{"formula": "NaBiTeSe", "sg": "R3m", "xc": "r2SCAN", "volume [Å³/atom]": 30}
{"formula": "MgNi2Pb", "sg": "Fm-3m", "xc": "r2SCAN", "volume [Å³/atom]": 15}
{"formula": "Mg2Hf3O8", "sg": "P4_332", "xc": "r²SCAN0", "volume [Å³/atom]": 13}
{"formula": "chalcopyrite CdSnAs2", "sg": "I-42d", "xc": "r²SCAN+rVV10", "volume [Å³/atom]": 28}
{"formula": "Cs8Rb3O4", "sg": "P-3m1", "xc": "r²SCAN+rVV10", "volume [Å³/atom]": 47}
{"formula": "GeBPN4", "sg": "I2_12_12_1", "xc": "r2SCAN", "volume [Å³/atom]": 9}
{"formula": "Pt4ZnB2", "sg": "P-3m1", "xc": "r2SCAN", "volume [Å³/atom]": 13}
{"formula": "Pb2AsS", "sg": "R-3m", "xc": "r²SCAN+rVV10", "volume [Å³/atom]": 26}
{"formula": "CaMg(TeO3)2", "sg": "P2_1/c", "xc": "r2SCAN", "volume [Å³/atom]": 14}
{"formula": "ordered Ga0.25Al0.75Se", "sg": "P3m1", "xc": "HSEsol", "volume [Å³/atom]": 25}
{"formula": "Lu10Bi2Pt2Sn7Ge3O42", "sg": "P-3m1", "xc": "r2SCAN", "volume [Å³/atom]": 12}
{"formula": "Ti3O", "sg": "R-3c", "xc": "r2SCAN", "volume [Å³/atom]": 14, "experiment": "Ti3O (P-31c): volume = 13.72 Å³/atom (diffraction)"}
{"formula": "Zn3Al(Br3)(OH)8", "sg": "P-1", "xc": "r²SCAN+rVV10", "volume [Å³/atom]": 12}
{"formula": "AcPd", "sg": "Pm-3m", "xc": "r2SCAN", "volume [Å³/atom]": 27}
{"formula": "Cu3AsS3", "sg": "P2_13", "xc": "r2SCAN", "volume [Å³/atom]": 19}
{"formula": "TiAl7", "sg": "P4/nmm", "xc": "r2SCAN", "volume [Å³/atom]": 16}
{"formula": "La2MgSiO6", "sg": "R-3", "xc": "r2SCAN", "volume [Å³/atom]": 11}
{"formula": "Ca2NiCuH6", "sg": "Fm-3m", "xc": "r2SCAN", "volume [Å³/atom]": 9}
{"formula": "Cu2CdGeTe2S2", "sg": "C2", "xc": "r2SCAN", "volume [Å³/atom]": 24}
{"formula": "Ca2PO3N", "sg": "Pnma", "xc": "r2SCAN", "volume [Å³/atom]": 12}
{"formula": "Pb2GeTa4O13", "sg": "P1", "xc": "r2SCAN", "volume [Å³/atom]": 15}
{"formula": "Na3Sc4NbO6N2", "sg": "R-3m", "xc": "r²SCAN+rVV10", "volume [Å³/atom]": 11}
{"formula": "Sc8Hf3TaN12", "sg": "C2", "xc": "r2SCAN", "volume [Å³/atom]": 11}
{"formula": "Bi2Si2O7", "sg": "Fd-3m", "xc": "HSE06", "volume [Å³/atom]": 11}